DFT-PBE gives gallium arsenide (uniaxially strained by +4.5% along [110]) (remark: without LO-TO splitting) a highest Γ-point phonon frequency of 251 cm^-1. In the lab, unstrained GaAs (F-43m) shows a highest zone-centre phonon of 267.5 cm⁻¹ (zone-centre TO phonon).
PET-OMat-S (machine-learned potential) predicts that Cs2MoNaF6 (No. 225) (-1.2% equibiaxial strain in (111)) (remark: without LO-TO splitting) has a highest Γ-point phonon frequency of 477 cm^-1.
DFT-PBE gives PdNi (No. 164) (remark: without LO-TO splitting) a highest Γ-point phonon frequency of 258 cm^-1.
DFT-PBEsol gives Ba2TiNbO6 (No. 123) (remark: without LO-TO splitting) a highest Γ-point phonon frequency of 596 cm^-1.
PET-OMAD-S (machine-learned potential) gives ordered InP0.5Sb0.5 (No. 156) (remark: without LO-TO splitting) a highest Γ-point phonon frequency of 289 cm^-1.
DFT-PBE gives neodymium monosulfide (No. 225) (uniaxially strained by +2.4% along [001]) (remark: without LO-TO splitting) a highest Γ-point phonon frequency of 242 cm^-1.
DFT-PBEsol gives ordered Si0.5Ge0.5 (No. 156) (+3% biaxial strain in (0001), no Poisson relaxation) (remark: without LO-TO splitting) a highest Γ-point phonon frequency of 448 cm^-1. Experiment gives Si0.5Ge0.5 (diamond-type random alloy, Fd-3m) a highest zone-centre phonon of 490 cm⁻¹ (film, 300 K, Raman scattering).
MACE-MPA-0 (machine-learned potential) gives Ag6AlSb (No. 25) (remark: without LO-TO splitting) a highest Γ-point phonon frequency of 188 cm^-1.
DFT (r2SCAN) predicts that TiTaC2 (No. 59) (under +1.5% shear between [001] and [100]) (remark: without LO-TO splitting) has a highest Γ-point phonon frequency of 680 cm^-1.
SevenNet-l3i5 (machine-learned potential) gives MnCdSb2S2 (Pm) (remark: without LO-TO splitting) a highest Γ-point phonon frequency of 279 cm^-1.
PET-MAD-S 1.6 (machine-learned potential) gives wurtzite silicon carbide (+2.4% biaxial strain in (10-10), no Poisson relaxation) (remark: without LO-TO splitting) a highest Γ-point phonon frequency of 791 cm^-1. Experimentally, unstrained SiC (3-layer polytype, F-43m) has a highest zone-centre phonon of 795 cm⁻¹ (Raman).
DFT-PBE predicts that half-Heusler MgNiBi (No. 216) (pressurized to 2 GPa) (remark: without LO-TO splitting) has a highest Γ-point phonon frequency of 227 cm^-1.
DFT-PBEsol predicts that MgZn2O3 (P-3m1) (+4.5% biaxial strain in the (0001) plane) (remark: without LO-TO splitting) has a highest Γ-point phonon frequency of 516 cm^-1.
DFT (LDA) predicts that gallium(II) sulfide (No. 166) (-1.2% equibiaxial strain in (0001)) (remark: without LO-TO splitting) has a highest Γ-point phonon frequency of 372 cm^-1. As measured, GaS (3R rhombohedral R-3m) has a highest zone-centre phonon of 362 cm⁻¹ (film, Raman).
PBE+D3(BJ) predicts that GaB5N3P3 (Amm2) (remark: without LO-TO splitting) has a highest Γ-point phonon frequency of 1573 cm^-1.
GFN1-xTB (tight binding) predicts that ZrSSe (No. 12) (remark: doubtful: it relaxed to a cell whose proportions differ from the given one's by over 8%; without LO-TO splitting) has a highest Γ-point phonon frequency of 275 cm^-1.